Computed values

Q: What does PBE0@PBE give for Sr4ZrSn3O12 (space group P4/m)?
A: The calculated E_gap is 4.98 eV.

Task: estimate the GLLB-SC result for the (11-20) hexagonal GaP surface (5.8 Å thick layer).
Answer: calculated E_gap 2.21 eV
In the lab, GaP (P63mc) shows a band gap of 2.19 eV (nanostructure, film, 10 K, photoluminescence excitation).

Q: What does HSE06@PBE give for a sheet of LiGaCl4 (space group C2/m) (1 layer)?
A: The calculated E_gap is 4.66 eV.

Task: estimate the PBE+D3(BJ) result for a (110)-oriented surface of orthorhombic tridymite (SiO2) (space group C2221) (13.2 Å thick layer).
Answer: calculated E_gap 1.53 eV
In experiments on bulk SiO2 (quartz, P3121), the band gap is 9.0 eV (approximate).

Task: estimate the LDA result for RhNiPb4 (space group I422).
Answer: calculated E_gap 0.00 eV

Q: What does r2SCAN give for Be3ZnS2Te2 (space group R3m)?
A: The calculated E_gap is 2.07 eV.

Task: estimate the PBEsol result for the (100) B19 MoPt surface (6.8 Å thick layer).
Answer: calculated E_gap 0.00 eV

Q: What does HSE06@PBE give for the (001) Cs3HF2 surface (space group Immm) (19.2 Å thick layer)?
A: The calculated E_gap is 3.00 eV.

Task: estimate the r2SCAN result for the (100) Ga2AsCl surface (space group Pmn21) (4.0 Å thick layer).
Answer: calculated E_gap 1.49 eV

Q: What does r2SCAN give for RuRh2PtAl4 (space group P4mm)?
A: The calculated E_gap is 0.00 eV.

Q: What does r2SCAN give for HfZrVN3 (space group P3m1) (remark: doubtful)?
A: The calculated E_gap is 0.00 eV.

Q: What does HSEsol give for the (100) TiNbO4 surface (space group I-4m2) (5.9 Å thick layer)?
A: The calculated E_gap is 0.00 eV.

Task: estimate the r²SCANh result for zinc-blende CdS (space group F-43m).
Answer: calculated E_gap 2.15 eV
In experiments on it, the band gap is 2.4 eV (zincblende, 300 K, direct).

Q: What does PBE give for the (010) M-type LuTaO4 surface (space group C2/c) (16.3 Å thick layer)?
A: The calculated E_gap is 3.51 eV.

Q: What does HSEsol give for AgLiS (space group F-43m)?
A: The calculated E_gap is 1.46 eV.

Q: What does WC give for ZrCuSi2 (space group P4/nmm)?
A: The calculated E_gap is 0.00 eV.

Task: estimate the PBE0@PBE result for the (10-10) ZnO surface (11.4 Å thick layer).
Answer: calculated E_gap 3.23 eV
In the lab, bulk ZnO (wurtzite, P63mc) shows a band gap of 3.37 eV (bulk).

Q: What does PBE0@PBE give for AgAlTe2 (space group I-42d)?
A: The calculated E_gap is 2.53 eV.
In the lab, it shows a band gap of 2.27 eV (chalcopyrite, 300 K).

Task: estimate the WC result for cuprite (Cu2O).
Answer: calculated E_gap 0.44 eV
When it is measured, the band gap is 2.0 eV (0 K).

Q: What does HSE06@PBE give for the (10-10) surface of Cd3Se2Te (space group P63mc) (7.6 Å film)?
A: The calculated E_gap is 1.76 eV.

Task: estimate the HSE06 result for a 2D sheet of Sn2Se3S.
Answer: calculated E_gap 1.54 eV

Q: What does LDA give for a sheet of Mo3S5Se (space group Cm) (2 layers)?
A: The calculated E_gap is 1.11 eV.

Task: estimate the PBEsol result for the (001) WGeSi surface (space group Cmcm) (6.9 Å thick layer).
Answer: calculated E_gap 0.00 eV

Task: estimate the PBE0 result for LuGaO3 (space group R3c).
Answer: calculated E_gap 5.47 eV

Q: What does HSE06@PBE give for the (001) HfOS surface (space group P213) (11.3 Å thick layer)?
A: The calculated E_gap is 3.31 eV.

Q: What does PBE0@PBE give for the (001) surface of ZrGeO4 (space group I41/a) (5.3 Å film)?
A: The calculated E_gap is 6.36 eV.

Task: estimate the PBE result for the (11-20) KCaCO3F surface (space group P-6m2) (12.9 Å thick layer).
Answer: calculated E_gap 3.96 eV

Task: estimate the r2SCAN result for the (100) surface of MnCoF4 (space group Cmmm) (10.1 Å film) (remark: not the ground state; doubtful: the run may have ended in a false, metastable or unconverged electronic or spin state).
Answer: calculated E_gap 0.00 eV

Q: What does r2SCAN give for SbAsTa2O8 (space group Pnn2)?
A: The calculated E_gap is 3.28 eV.

Q: What does HSEsol give for AgCuBr2 (space group R3m)?
A: The calculated E_gap is 1.89 eV.

Q: What does HSE06@PBE give for HfO2 (space group Pca21)?
A: The calculated E_gap is 6.30 eV.
As measured, HfO2 (monoclinic, P21/c) has a band gap of 5.7 eV.

Task: estimate the PW91 result for a film, in (001) orientation, of LuN (about 10 Å thick, with titanium in place of the outermost lutetium).
Answer: calculated E_gap 0.00 eV